| crystal | space group | system | theory | remark | result | expt. |
|---|---|---|---|---|---|---|
| rhombohedral ordered Si₀.₅Sn₀.₅ | R3̄m | - | DFT-LDA | - | average DOS within approximately ±0.2 eV of the Fermi level 0.170 states/eV per atom | - |
| tetragonal AgYSn₂ | P4/mmm | on the lattice of MgYSn2 | DFT-LDA | doubtful | mean carrier speed at the Fermi energy 6.402 10⁵ m/s | - |
| monoclinic Rb₂ThPbS₄ | P2/m | - | DD-r²SCANH | - | theoretical E_gap 3.25 eV | - |
| tetragonal InAl₂BN₄ | P4̄2m | +2.4% uniaxial strain along [001] | TASK | - | theoretical E_gap 3.12 eV | - |
| cubic Cr₃W₅ | Im3̄m | - | PET-OMat-S (machine-learned potential) | - | GH 126.2 GPa; VRH Young's modulus 327.5 GPa; c11 462.4 GPa; c12 173.6 GPa; c44 115.3 GPa; Poisson's ratio (Voigt–Reuss–Hill average) 0.298 | - |
| B1 cadmium oxide | - | -2.4% uniaxial strain along [001], other dimensions held | r2SCAN meta-GGA | - | mean nearest-neighbour distance 2.296 Å; shortest Cd–neighbor distance in the first coordination shell 2.296 Å; maximum distance from Cd to its first-shell neighbors 2.353 Å | - |
| scheelite-type calcium molybdate | I4₁/a | -1.5% uniaxial strain along [110] | GLLB-SC | - | theoretical minimum direct band gap 5.726 eV | unstrained CaMoO4 (tetragonal scheelite, I41/a): band gap 3.79 eV (powder, UV-vis diffuse reflectance) |
| cubic CaMg₂La | Fm3̄m | - | OFR2 | - | V/N 30.4 A^3/atom | - |
| cubic Ba₂MnTeO₆ | Fm3̄m | - | r2SCAN meta-GGA | not the ground state | mass per unit volume 6.607 g/cm³; lattice parameter a 8.223 Å | a = 8.19 Å (cubic ordered perovskite) |
| tetragonal tristrontium aluminate (Sr₃Al₂O₆) | I4/mmm | - | LAK | doubtful: it includes the strain energy of another functional's geometry | ΔEf -3.20 eV per atom | Sr3Al2O6 (Pa-3): formation enthalpy -3544.7 kJ/mol (298 K) |
| NiCuTe | F-43m | -3% biaxial strain in the (001) plane | r2SCAN meta-GGA | - | V/N 16.3 A^3/atom | - |
| rhombohedral CaYB₂O₆ | R3̄ | - | MACE-MPA-0 (machine-learned potential) | - | GH 31.49 GPa; VRH Young's modulus 84.45 GPa; c11 159.0 GPa; c12 76.47 GPa; c13 65.11 GPa; c33 96.48 GPa | - |
| rhombohedral YTa₃Al₈ | R3m | - | DFT-LDA | - | average DOS within approximately ±0.4 eV of the Fermi level 0.466 states/eV per atom | - |
| cubic strontium aluminum niobate (Sr₂AlNbO₆) | Fm3̄m | +4.5% uniaxial strain along [111], other dimensions held | GGA-PBEsol | - | ΔE vs. the undeformed cell 23.16 meV per atom; uniaxial stress σ (positive in tension) 13.54 GPa | - |
| tetragonal BaMnGe | P4/nmm | at 2 GPa | SevenNet-l3i5 (machine-learned potential) | doubtful: it relaxed to a cell whose proportions differ from the given one's by over 8% | V/N 27.6 A^3/atom | BaMnGe (P4/nmm) at ambient pressure: volume 26.93 Å³/atom (diffraction) |
| Y2Cu3Si | R-3m | - | r²SCAN+SOC | - | V/N 16.7 A^3/atom | - |